Calculated properties

According to PBEsol, orthorhombic ordered Cd0.25Hg0.25Zn0.5Te (Amm2) (Cm-type order, 46% pairs of dissimilar atoms) has an E_f of -0.31 eV atom⁻¹.
According to HSE06+D3, triclinic C10H14MgN4O8 (P-1) (+1.5% isotropic strain within the (001) plane) has a theoretical lowest direct bandgap of 4.843 eV.
At the PBEsol level, tetragonal Ir9MnV2 (P4/mmm) (remark: not the ground state) shows an elastic tensor component C13 of 228.6 GPa, an elastic tensor component C33 of 555.7 GPa, an elastic tensor component C44 of 270.8 GPa, a maximum site-projected spin moment of 2.855 μ_B, a νH of 0.230 and a polycrystalline longitudinal sound velocity of 5.764 km s⁻¹.
According to HSE06, cubic perovskite NiTlF3 (-1% isotropic strain within the (110) plane) has a magnetic moment of 0.00 μB per atom. In the lab, unstrained NiTlF3 (6H, P63/mmc) shows a saturation moment per atom of 0.084 μB (77 K).
At the LDA level, SC16 AlAs shows a cell volume per atom of 20.5 Å³/atom. In experiments on AlAs (F-43m), the volume is 22.67 Å³/atom (diffraction).
According to DD-r2SCANH, C8H10N2O3 (Cc) (at 8 GPa) has a theoretical electronic band gap of 4.19 eV.
According to CAM-B3LYP, stannite-type CdCu2GeTe4 has a theoretical lowest direct bandgap of 2.955 eV.
According to r2SCAN, rosiaite-type NiSb2O6 (at 6 GPa) has a ΔV/V0 of -3.790 %.
At the WC level, tetragonal SnMgCs2S4 (I-42m) shows an average electron effective mass of 0.40 mₑ.
At the PBEsol level, W2CoPtNi2 (P4mm) (remark: without LO-TO splitting) shows a highest phonon wavenumber at q = 0 (without LO–TO splitting) of 244 1/cm.
According to HSE06, triclinic FeS6F2 (P-1) (ISPIN = 1) has a theoretical electronic band gap of 2.20 eV.
According to PBEsol, monoclinic ordered Rb1.5K0.5CuAs (Pm) has an average electron effective mass of 0.28 mₑ.